First-principles data

With SG4, we obtain for orthorhombic Hf2AlSi2 [Immm] an average DOS within approximately ±0.2 eV of the Fermi level of 0.403 states/eV per atom, a G_VRH of 88.34 GPa, a Hill Young's modulus EH of 221.5 GPa, a νH of 0.254, a longitudinal acoustic velocity (polycrystalline average) of 5.482 km s⁻¹ and a shear sound speed (polycrystalline) of 3.149 km s⁻¹. Calculations on CuAu-I-type IrMn (sheared by +3.6% between the [110] and [001] axes) with DFT (r2SCAN) yield an average DOS within approximately ±0.4 eV of the Fermi level of 1.109 states/eV per atom, a highest Γ-point phonon frequency of the simulation cell of 260.4 cm^-1, a max. atomic spin moment ms of 3.435 μ_B, a total energy per atom referenced to zero strain of 8.615 meV per atom and a σ_shear of 5.564 GPa. Calculations on tetragonal RuPt [P4/mmm] (sheared by +4.5% between the [100] and [001] axes) with DFT (r2SCAN) yield a calculated bandgap energy of 0.00 eV. With PET-OMat-S (machine-learned potential), we obtain for rhombohedral InGa3As2Sb2 [R3m] ((11-20) in-plane biaxial strain of -3%) a total energy per atom referenced to zero strain of 15.38 meV per atom and a mean in-plane stress σ∥ (positive = tensile) of -2.942 GPa. With DFT (PBEsol), we obtain for triclinic Sn3Pb5O12 [P1] ((001) biaxial strain, ε∥ = +1%, ε⊥ = 0) a total energy per atom referenced to zero strain of 1.934 meV per atom and a mean in-plane stress σ∥ (positive = tensile) of 2.047 GPa. With DFT (r2SCAN), we obtain for orthorhombic SnGe2N4 [Imma] a cell parameter a of 6.002 angstrom, a b lattice parameter of 6.043 angstrom, a unit-cell parameter c of 8.491 angstrom, a density of 6.902 g/cm^3, an average nearest-neighbor distance ⟨dNN⟩ of 1.958 angstrom and a shortest center-to-vertex distance in the N coordination polyhedron of 1.883 angstrom. Calculations on Rb2NaRhI2Br4 [C2/m] with hybrid DFT (HSE06) yield a calculated bandgap energy of 2.63 eV. With MGGAC, we obtain for MgPtIn [F-43m] an average DOS within approximately ±0.4 eV of the Fermi level of 0.420 states/eV per atom. Calculations on tetragonal Mg2Zr3Cu [P4/mmm] with DFT (r2SCAN) yield a density of 5.207 g/cm^3, an average nearest-neighbor distance ⟨dNN⟩ of 2.949 angstrom, a cell parameter a of 3.071 angstrom, a unit-cell parameter c of 13.04 angstrom and a mean radius of the first coordination shell around the zirconium site of 3.105 angstrom. With B3LYP+SOC, we obtain for tetragonal BeGaAlSe4 [I-4] a C33 of 76.78 GPa, a C44 of 40.16 GPa, a νH of 0.225, a longitudinal acoustic velocity (polycrystalline average) of 4.576 km s⁻¹, a shear sound speed (polycrystalline) of 2.725 km s⁻¹ and a Debye temperature derived from elastic moduli of 313.2 K. With hybrid DFT (HSE06), we obtain for orthorhombic GeTi3C3Sn [Amm2] a lowest Γ-point phonon frequency excluding acoustic modes (imaginary reported as negative) of 53.47 cm^-1. With DFT (r2SCAN), we obtain for orthorhombic CoGe2 [Cmce] (sheared by +5.4% between the [001] and [100] axes) an average nearest-neighbor distance ⟨dNN⟩ of 2.414 angstrom, a shortest center-to-vertex distance in the Ge coordination polyhedron of 2.405 angstrom and a maximum distance from Ge to its first-shell neighbors of 2.987 angstrom. Calculations on IrRuCu2Al4 [Cmm2] with mBEEF yield a heat of formation of -0.70 eV per atom. Calculations on c-BP ((110) in-plane biaxial strain of -2%) with DFT (PBEsol) (remark: without LO-TO splitting) yield a maximum zone-center phonon frequency (no LO-TO splitting) of 852 cm^-1. In experiments on unstrained BP (zinc blende, F-43m), the highest zone-centre phonon is 794 cm⁻¹ (300 K, Raman scattering). With LAK, we obtain for trigonal CaMg5As4 [P-3m1] (remark: doubtful: it includes the strain energy of another functional's geometry) a heat of formation of -0.81 eV per atom. With PET-OMAD-S (machine-learned potential), we obtain for AlIn3Ga2As2P4 [C2] a compression modulus of 67 GPa. Calculations on zinc blende ZnO (under uniaxial strain of +1.5% in the [001] direction) with DFT-LDA yield a calculated minimum direct band gap of 0.608 eV. Experimentally, unstrained ZnO (zinc blende, F-43m) has a band gap of 3.27 eV. Calculations on triclinic ZnPbSn2P3Sb [P1] ((100) in-plane biaxial strain of -1%) with DFT (r2SCAN) yield a volume of 27.3 Å³ per atom. With MACE-MPA-0 (machine-learned potential), we obtain for Hf2NbRh6Zn3 [Immm] (-2.25% uniaxial strain along [010]) a lowest Γ-point phonon frequency excluding acoustic modes (imaginary reported as negative) of 45.75 cm^-1. With r²SCANh, we obtain for rhombohedral ordered Cd0.5Hg0.5Se [R3m] a calculated minimum direct band gap of 0.530 eV. With DFT (r2SCAN), we obtain for tetragonal YFe2GeSi [I4mm] ((001) biaxial strain, ε∥ = +1.5%, ε⊥ = 0) (remark: doubtful: it relaxed to a cell whose proportions differ from the given one's by over 8%) a calculated bandgap energy of 0.00 eV. With DFT (PBEsol), we obtain for orthorhombic Al3Ga2PAs4 [Imm2] (P = 0.5 GPa) a volume of 22.1 Å³ per atom. Calculations on Pb2SnS3 [Pmmn] with hybrid DFT (HSE06) yield a volume of 26.8 Å³ per atom. Calculations on cubic Co3Si [Pm-3m] ((111) in-plane biaxial strain of +1.5%) with HISS yield a volume of 11.8 Å³ per atom. Calculations on tetragonal Y4AgZn [P4/mmm] with DFT (PBEsol) yield a room-temperature resistivity of 118.5 uOhm cm. With DFT-LDA, we obtain for hexagonal BaAuIn [P-6m2] an average DOS within approximately ±0.2 eV of the Fermi level of 0.618 states/eV per atom, an average Fermi velocity of 5.592 10⁵ m/s, a G_VRH of 17.51 GPa, a Hill Young's modulus EH of 46.84 GPa, a C11 of 92.94 GPa and a C12 of 60.13 GPa. Calculations on hexagonal ScPd2Zn3 [P6/mmm] with DFT-LDA yield a heat of formation of -0.59 eV per atom. With DFT (PBEsol), we obtain for rhombohedral Ca4P2HI [R-3m] a C13 of 24.05 GPa, a C33 of 30.64 GPa, a C44 of 25.64 GPa, a νH of 0.250, a longitudinal acoustic velocity (polycrystalline average) of 4.490 km s⁻¹ and a shear sound speed (polycrystalline) of 2.591 km s⁻¹. Calculations on rhombohedral Pb3HgTe4 [R3m] with r²SCAN+rVV10 yield a hole eff. mass (directional harmonic avg.) of 0.444 m_e. Calculations on tetragonal Cs2SrCdBi2 [P-4m2] with SevenNet-l3i5 (machine-learned potential) yield a heat of formation of -0.57 eV per atom. With hybrid DFT (HSE06), we obtain for tetragonal Sr2NiZnN [P4/mmm] a lowest Γ-point phonon frequency excluding acoustic modes (imaginary reported as negative) of 58.95 cm^-1. With BEEF-vdW, we obtain for orthorhombic LiSbS2 [Pnma] a me* of 0.48 m_e.